SevenNet-l3i5 (machine-learned potential) run on Nb2TaN3 (Immm, #71), at a pressure of 1.5 GPa finished: average volume per atom = 10.9 Å3/atom
SevenNet-l3i5 (machine-learned potential) run on Zn2Pu (P6/mmm, #191) (remark: doubtful: it relaxed to a cell whose proportions differ from the given one's by over 8%) finished: average volume per atom = 19.2 Å3/atom [expt.: Zn2Pu (Fd-3m): volume 19.47 Å³/atom (diffraction)]
DFT-r2SCAN run on BiYCs2S4 (P2/m, #10) finished: average volume per atom = 30.0 Å3/atom
vdW-DF3-opt2 run on In8Co (P-62m, #189) finished: average volume per atom = 23.5 Å3/atom
vdW-DF2 run on AgKO2 (Pmmm, #47) finished: average volume per atom = 17.4 Å3/atom
DFT-r2SCAN run on ordered Mg0.25Zn0.75Co (P4/mmm, #123) finished: average volume per atom = 12.6 Å3/atom
DFT-r2SCAN run on Ag2AuPd (P-3m1, #164) finished: average volume per atom = 20.1 Å3/atom
DFT-PBEsol run on ordered Sn0.5Ge0.125Si0.375 (Cm, #8), +0.8% (001) biaxial strain finished: average volume per atom = 27.4 Å3/atom
PET-MAD-S 1.6 (machine-learned potential) run on dhcp aluminum finished: average volume per atom = 16.0 Å3/atom [expt.: Al (Fm-3m): volume 16.60 Å³/atom (diffraction)]
PET-MAD-S 1.6+D3(BJ) (machine-learned potential) run on Sn3Pt2S7Se3 (P3m1) finished: average volume per atom = 21.8 Å3/atom
DFT-r2SCAN run on BiTlF6 (R-3, #148) finished: average volume per atom = 16.3 Å3/atom
DFT-PBEsol run on Mn3Ta5 (P4/mmm, #123), +1.5% strain applied along the [001] axis finished: average volume per atom = 15.0 Å3/atom
DFT-r2SCAN run on K2NiF4-type calcium orthogermanate (I4/mmm, #139), +0.75% (100) biaxial strain finished: average volume per atom = 11.8 Å3/atom [expt.: unstrained Ca2GeO4 (Pnma): volume 14.46 Å³/atom (295 K, diffraction)]
DFT-PBEsol run on Pd2La8Se2S3O (C2/m, #12), at a pressure of 3 GPa finished: average volume per atom = 24.0 Å3/atom
MACE-MPA-0+D3(BJ) (machine-learned potential) run on ordered Cd0.25Hg0.75S (P-43m, #215), -1.5% (110) biaxial strain finished: average volume per atom = 25.5 Å3/atom
PET-OMat-S (machine-learned potential) run on Nb7Ta4 (P-1, #2), at a pressure of 12 GPa finished: average volume per atom = 17.2 Å3/atom
SevenNet-l3i5+D3(BJ) (machine-learned potential) run on YSeO3F (P-1) finished: average volume per atom = 16.8 Å3/atom
PET-MAD-S 1.6 (machine-learned potential) run on GeIn2S4 (C2/m, #12) finished: average volume per atom = 22.4 Å3/atom
r2SCAN+D3(BJ) run on Hf2SnS4Se2 (P3m1), at 0.5 GPa finished: average volume per atom = 23.1 Å3/atom
GFN1-xTB (tight binding) run on Al3InAs2P2 (Pm, #6) finished: average volume per atom = 22.5 Å3/atom
OFR2 run on Co2Ni7 (P-31m) finished: average volume per atom = 10.4 Å3/atom
MACE-MPA-0 (machine-learned potential) run on Co7Nb2 (C2/m, #12), -1.6% (100) biaxial strain finished: average volume per atom = 12.1 Å3/atom
MACE-MPA-0 (machine-learned potential) run on Co5Ni2Ge4 (P3m1) finished: average volume per atom = 12.4 Å3/atom
DFT-PBEsol run on CdLaPO (R-3m, #166) finished: average volume per atom = 19.7 Å3/atom